1. TlNd4Te3 in I4/mmm: r2SCAN+rVV10 (remark: 4f moments left out) magnetic moment 0.0 μB/atom
2. orthorhombic Ti<sub>3</sub>GeO<sub>8</sub> in Immm, No. 71: hybrid DFT (HSE06) magnetic moment 0.0 μB/atom
3. orthorhombic Y<sub>4</sub>NaSe<sub>5</sub> in Immm, No. 71: DFT (r2SCAN) magnetic moment 0.0 μB/atom
4. triclinic Al<sub>4</sub>Fe<sub>3</sub>Mn<sub>2</sub> in P1, No. 1: DFT (r2SCAN) magnetic moment 0.0 μB/atom
5. orthorhombic BeTlAsO<sub>4</sub> in Pna2<sub>1</sub>, No. 33: DFT (r2SCAN) magnetic moment 0.0 μB/atom
6. cubic In<sub>4</sub>GeSe<sub>4</sub> in Pa-3, No. 205: r2SCAN+rVV10 magnetic moment 0.0 μB/atom
7. triclinic Ta<sub>16</sub>ZrBa<sub>7</sub>O<sub>48</sub> in P1, No. 1: DFT-PBEsol magnetic moment 0.0 μB/atom
8. orthorhombic Hf<sub>4</sub>O in Cmce, No. 64: DFT (r2SCAN) magnetic moment 0.0 μB/atom
9. tetragonal Ti<sub>2</sub>Ca<sub>3</sub>O<sub>7</sub> in I4/mmm, No. 139: DFT (r2SCAN) magnetic moment 0.0 μB/atom
10. triclinic Al<sub>3</sub>GaO<sub>6</sub> in P-1, No. 2: DFT (r2SCAN) magnetic moment 0.0 μB/atom
11. hexagonal AgDySi in P-62m, No. 189: DFT (r2SCAN) (remark: 4f moments left out) magnetic moment 0.0 μB/atom
12. tetragonal Hf<sub>2</sub>Ge in I4/mcm, No. 140: r2SCAN+rVV10 magnetic moment 0.0 μB/atom
13. triclinic Ir<sub>7</sub>PtN<sub>16</sub> in P1, No. 1: DFT (r2SCAN) magnetic moment 0.0 μB/atom
14. orthorhombic In<sub>3</sub>Pd<sub>2</sub>Y<sub>3</sub> in Cmcm, No. 63: DFT (r2SCAN) magnetic moment 0.0 μB/atom
15. CaMg11Zn12Se24 in Pm: HSEsol magnetic moment 0.0 μB/atom
16. orthorhombic NiGd in Cmcm, No. 63: DFT (r2SCAN) magnetic moment 3.7 μB/atom [expt.: net moment = 3.6 μB/atom]
17. cubic Rh<sub>6</sub>Th<sub>2</sub>H in Fm-3m, No. 225: DFT (r2SCAN) magnetic moment 0.0 μB/atom
18. GdCoSi2 in Cmcm: DFT (r2SCAN) magnetic moment 0.0 μB/atom
19. rhombohedral Hf<sub>4</sub>CaSe<sub>8</sub> in R-3m, No. 166: r2SCAN+rVV10 magnetic moment 0.0 μB/atom
20. V3CSe in Cmcm: DFT (r2SCAN) (remark: the magnetic order is undecided) magnetic moment 0.2 μB/atom
21. ZnInGeAs3 in Cm: r2SCAN+rVV10 magnetic moment 0.0 μB/atom
22. Sr2TmBiO6 in P21/c: DFT (r2SCAN) (remark: 4f moments left out) magnetic moment 0.0 μB/atom
23. hexagonal Bi<sub>2</sub>MnZr<sub>6</sub> in P-62m, No. 189: DFT (r2SCAN) magnetic moment 0.0 μB/atom
24. LuGa15As12P4 in R3m: r2SCANh magnetic moment 0.0 μB/atom
25. trigonal Ag<sub>16</sub>LaCa<sub>7</sub>Te<sub>16</sub> in P-3m1, No. 164: HSEsol magnetic moment 0.0 μB/atom
26. tetragonal Sn<sub>2</sub>Rh<sub>2</sub>Sc in P4/nmm, No. 129: DFT (r2SCAN) magnetic moment 0.0 μB/atom
27. tetragonal Zn<sub>3</sub>MgO<sub>4</sub> in I-42m, No. 121: r2SCAN+rVV10 magnetic moment 0.0 μB/atom
28. rhombohedral Pb<sub>3</sub>Te<sub>2</sub>Br<sub>2</sub> in R-3m, No. 166: vdW-DF-cx magnetic moment 0.0 μB/atom
29. hexagonal W<sub>7</sub>CrS<sub>16</sub> in P-6m2, No. 187: HSE06+D3 magnetic moment 0.0 μB/atom
30. rhombohedral VAlO<sub>3</sub> in R-3, No. 148: hybrid DFT (HSE06) magnetic moment 0.0 μB/atom
31. Ga<sub>2</sub>Ca<sub>3</sub>Si<sub>3</sub>O<sub>12</sub> garnet: DFT (r2SCAN) magnetic moment 0.0 μB/atom
32. orthorhombic InCdAgS<sub>3</sub> in C222, No. 21: r2SCAN+rVV10 magnetic moment 0.0 μB/atom